Simulation summary

## GeSi₅C₆ (space group R3, rhombohedral)
DFT-LDA results
volume: 10.5 Å^3/atom

## AgGaSSe (space group I212121)
HISS results
volume: 23.0 Å^3/atom

## Na₂WO₂F₄ (space group C2/m, monoclinic)
HSE results
volume: 15.8 Å^3/atom
measured: Na2WO2F4 (Pbcn): volume = 13.99 Å³/atom (diffraction)

## YZnGa (space group P6₃mc, hexagonal), pressure: 8 GPa
r²SCAN results
volume: 18.3 Å^3/atom

## Mg₂Nb₂O₇ (space group C2/m, monoclinic)
r²SCAN results
volume: 13.5 Å^3/atom

## CdHg3ZnS5 (space group R3m), at 1 GPa
HSE results
volume: 24.3 Å^3/atom

## TiNb2VN4 (space group Pmm2)
r²SCAN results
volume: 9.9 Å^3/atom

## InGaSSe (space group P3m1, trigonal)
r²SCAN+D3(BJ) results
volume: 25.4 Å^3/atom

## In₂B₂AsSb₃ (space group Pmm2, orthorhombic)
r²SCAN+D3(BJ)-ATM results
volume: 24.2 Å^3/atom

## Ba₂AlGa₃Te₈ (space group P-42m, tetragonal)
PET-OMAD-S (machine-learned potential) results
volume: 33.6 Å^3/atom

## HfZrCN (space group Pmn2₁, orthorhombic)
r²SCAN results
volume: 12.9 Å^3/atom

## BaCa2S3 (space group Immm)
HSE results
volume: 27.6 Å^3/atom

## Zr3MoC2N2 (space group P-6m2)
PET-OMAD-S (machine-learned potential) results
volume: 11.4 Å^3/atom

## MoP (space group Cmcm, orthorhombic)
HSE results
volume: 13.7 Å^3/atom
measured: MoP (P-6m2): volume = 14.35 Å³/atom (diffraction)

## La₃YO (space group Pm-3m, cubic)
HSE results
volume: 28.1 Å^3/atom

## BaZnGe (space group P-6m2, hexagonal)
PET-OMat-S (machine-learned potential) results
volume: 28.3 Å^3/atom
measured: BaZnGe (P63/mmc): volume = 27.68 Å³/atom (diffraction)